Calculated properties

When Pt (Fm-3m) is measured, a = 3.923 Å (face-centered cubic) and the density is 21.45 g/cm³ (native platinum). When fcc Pt is calculated with DFT-PBEsol, the lattice constant a is 3.917 Å, the density is 21.57 g/cm³, the mean distance to the nearest neighbour is 2.769 Å and the mean distance from Pt to its 12 nearest neighbours is 2.769 Å.

When a sheet of BP (two layers, parallel, B over B) is calculated with r²SCAN+rVV10, the lattice constant a is 3.198 Å, the mean distance to the nearest neighbour is 1.847 Å, the height between the outermost atoms is 4.164 Å and the spacing of the two layers' centres is 4.162 Å.

When tetragonal ordered In0.5Al0.5N (space group I-42d, no. 122) is calculated with DFT-PBE, the lattice constant a is 4.745 Å, the lattice constant c is 9.276 Å, the density is 5.401 g/cm³, the mean distance to the nearest neighbour is 1.980 Å and the mean distance from Al to its 4 nearest neighbours is 1.912 Å.

We ran DFT-PBEsol on tetragonal barium strontium molybdenum oxide BaSrMo2O6 (space group P4/mmm, no. 123) and found that its lattice constant a is 3.988 Å, its lattice constant c is 7.972 Å, its density is 6.716 g/cm³, its mean distance to the nearest neighbour is 2.149 Å and its mean distance from Mo to its 6 nearest neighbours is 1.994 Å.

When SnS (Pnma) is measured, a = 11.201, b = 3.988, c = 4.332 Å (powder XRD, on the paper's own axes) and the density is 5.08 g/cm³ (288 to 298 K). We ran rev-vdW-DF2 on α-SnS (space group Pnma) and found that its lattice constant a is 11.35 Å, its lattice constant b is 4.026 Å, its lattice constant c is 4.316 Å, its density is 5.079 g/cm³, its mean distance to the nearest neighbour is 2.648 Å and its mean distance from Sn to its 3 nearest neighbours is 2.680 Å.

When a two-dimensional crystal of lead mercury telluride PbHgTe2 (two layers, parallel, Te over Hg) is calculated with r²SCAN+D3(BJ), the lattice constant a is 4.558 Å, the mean distance to the nearest neighbour is 2.890 Å, the height between the outermost atoms is 13.91 Å and the spacing of the two layers' centres is 8.568 Å.

When a two-dimensional crystal of iridium oxide IrO2 (two layers, turned 180°, O over O) is calculated with r²SCAN+D3(BJ), the lattice constant a is 3.125 Å, the mean distance to the nearest neighbour is 2.017 Å, the height between the outermost atoms is 6.459 Å and the spacing of the two layers' centres is 4.645 Å.

We ran PBE+D3(BJ) on a sheet of InGaS2 (two layers, parallel, S over Ga) and found that its lattice constant a is 3.730 Å, its mean distance to the nearest neighbour is 2.445 Å, its height between the outermost atoms is 12.87 Å and its spacing of the two layers' centres is 7.931 Å.

When a two-dimensional crystal of molybdenum telluride MoTe2 (two layers, parallel, Te over Te) is calculated with rev-vdW-DF2, the lattice constant a is 3.529 Å, the mean distance to the nearest neighbour is 2.729 Å, the height between the outermost atoms is 11.43 Å and the spacing of the two layers' centres is 7.803 Å.

When tetragonal lithium magnesium arsenide LiMgAs (space group P4/nmm, no. 129) is calculated with DFT-PBEsol, the lattice constant a is 3.926 Å, the lattice constant c is 6.695 Å, the density is 3.416 g/cm³, the mean distance to the nearest neighbour is 2.611 Å and the mean distance from As to its 9 nearest neighbours is 2.715 Å.

We ran r²SCAN+D3(BJ) on a sheet of BiSbSTe2 and found that its lattice constant a is 4.188 Å, its mean distance to the nearest neighbour is 2.925 Å and its height between the outermost atoms is 7.218 Å.

We ran rVV10 on orthorhombic ordered SnS0.5Se0.5 (space group Pmn2_1, no. 31) and found that its lattice constant a is 4.156 Å, its lattice constant b is 11.70 Å, its lattice constant c is 4.521 Å, its density is 5.263 g/cm³, its mean distance to the nearest neighbour is 2.747 Å and its mean distance from Sn to its 3 nearest neighbours is 2.767 Å.

When Pt2SSeTe2 (space group P3m1) is calculated with PBE+D3(BJ), the lattice constant a is 3.886 Å, the lattice constant c is 9.684 Å, the density is 9.916 g/cm³, the mean distance to the nearest neighbour is 2.576 Å and the mean distance from Pt to its 6 nearest neighbours is 2.589 Å.

We ran PBE+D3(BJ) on a sheet of InGaSeTe (two layers, parallel, Se over Te) and found that its lattice constant a is 4.033 Å, its mean distance to the nearest neighbour is 2.638 Å, its height between the outermost atoms is 14.36 Å and its spacing of the two layers' centres is 9.109 Å.

We ran rev-vdW-DF2 on a two-dimensional crystal of tungsten telluride WTe2 (two layers, turned 180°, Te over Te) and found that its lattice constant a is 3.532 Å, its mean distance to the nearest neighbour is 2.735 Å, its height between the outermost atoms is 11.43 Å and its spacing of the two layers' centres is 7.785 Å.

When orthorhombic TaNbAsP (space group Imm2, no. 44) is calculated with DFT-PBEsol, the lattice constant a is 3.360 Å, the lattice constant b is 3.389 Å, the lattice constant c is 11.46 Å, the density is 9.662 g/cm³, the mean distance to the nearest neighbour is 2.540 Å and the mean distance from Ta to its 6 nearest neighbours is 2.563 Å.